HfTaAl (P63/mmc) by DFT (LDA) -> density of states within about 0.2 eV of the Fermi level 0.376 states/eV per atom
Pt2Pd2Rh (C2/m, no. 12) by DFT (PBEsol) -> density of states within about 0.2 eV of the Fermi level 1.849 states/eV per atom
W2MoC (Cmcm, no. 63) by SG4 -> density of states within about 0.2 eV of the Fermi level 0.547 states/eV per atom
Sn2AgPd2Au (P3m1, no. 156) by DFT (r2SCAN) -> density of states within about 0.2 eV of the Fermi level 0.318 states/eV per atom
AuRhTa (I4mm, no. 107), -3.6% biaxial strain in the (001) plane by DFT (PBEsol) -> density of states within about 0.2 eV of the Fermi level 0.664 states/eV per atom, mean Fermi velocity 3.576 10⁵ m/s, energy relative to the unstrained cell 51.54 meV/atom, mean in-plane stress, positive in tension -13.80 GPa
RhMo3 (Pm-3n, no. 223), +1.5% biaxial strain in the (110) plane by DFT (LDA) -> density of states within about 0.2 eV of the Fermi level 1.332 states/eV per atom
Ru5NbSi4 (P4/mmm, no. 123) by DFT (r2SCAN) -> density of states within about 0.2 eV of the Fermi level 0.353 states/eV per atom
Al3Pd2Fe (P4/mmm, no. 123) by DFT (r2SCAN) -> density of states within about 0.2 eV of the Fermi level 0.420 states/eV per atom, shear modulus (Hill average) 75.05 GPa, Young's modulus (Hill average) 197.6 GPa, elastic constant C11 275.2 GPa, elastic constant C12 113.9 GPa, elastic constant C13 158.8 GPa
Cu4Ag3Ni (Pmm2, no. 25) by DFT (PBEsol) -> density of states within about 0.2 eV of the Fermi level 0.312 states/eV per atom
CaReSb2 (P4/nmm), on the lattice of CaMnSb2 by DFT (r2SCAN) -> density of states within about 0.2 eV of the Fermi level 0.603 states/eV per atom
PtO2F (C2221, no. 20) by SCAN+rVV10 -> density of states within about 0.2 eV of the Fermi level 0.723 states/eV per atom
Fe2Lu (Fd-3m, no. 227) by WC -> density of states within about 0.2 eV of the Fermi level 0.861 states/eV per atom, spin polarisation near the Fermi level 20.94 %, largest spin moment on one atom 1.609 μB [measured: ordered moment = 1.7 μB (for Fe, by neutron diffraction)]